Computed values

crystal	symmetry	system	theory	remark	calculated band gap [eV]	measured
Hf4NiSb	P4/mcc	-	HSE06	-	0.00	-
Cr2CuN	Pmmn	-	HSE06	-	0.00	-
Co8Ni	I4/mmm	-	HSE12s	doubtful: it relaxed to a cell whose proportions differ from the given one's by over 8%	0.00	-
HgLi2Se3SiTe	P1	P1 ordered phase, 67% dissimilar pairs	r2SCAN	-	2.19	-
Y5ScAl2O2	Amm2	-	SOGGA	-	0.00	-
Pb4Se4SnTe	R3m	-	HSE06	-	0.51	Pb4Se4SnTe (alloy, Fm-3m): band gap = 0.14 eV (300 K, handbook value)
Al3As6Ga2In	P3m1	using the InGa2Al3P6 cell parameters	rMGGAC	-	1.51	-
Ag2Cu5	I4/mmm	-	LDA	-	0.00	-
BiMn2Na3O6	C2/m	10 GPa	r²SCAN+rVV10	-	1.17	-
InSb3Sn2	Cmcm	-	HSE06	-	0.00	-
Mg5Zr4	I4/mmm	-	WC	-	0.00	-
Nb2Si2V	P4/mbm	-	SCAN	-	0.00	-
ScNi2	Fd-3m	+2% uniaxial strain along [001]	r²SCAN+rVV10	-	0.00	-
LaAuTe2	Pnnm	-	MN15-L	-	1.47	-
Co8NiRu2	C2/m	-	r2SCAN	-	0.00	-
Ca2O8Si3	C2/m	under biaxial strain of +0.5% in the (001) plane	r2SCAN	-	5.06	-
Rh3Zn	Imm2	+1.5% biaxial strain in the (100) plane	r2SCAN	-	0.00	-
Ga4Mn3PdY2	P-4m2	-	HSE12s	-	0.00	-
Mg4Sn3	Immm	0.5 GPa	TM	-	0.00	-
AgAlCuInS4	I-4	-	HSE03	-	1.52	-
Ir2NbRu	Cmcm	using the NbIr2Co cell parameters	r2SCAN	-	0.00	-
CuGe2MnSr	I-4m2	[001] axis strained uniaxially by +2%	HSEsol	-	0.00	-
Y2FeCoGe4	C2	+0.75% biaxial strain in the (001) plane	HISS	-	0.00	-
MgPb2Te4Zn	P3m1	-	HSE06	-	1.29	-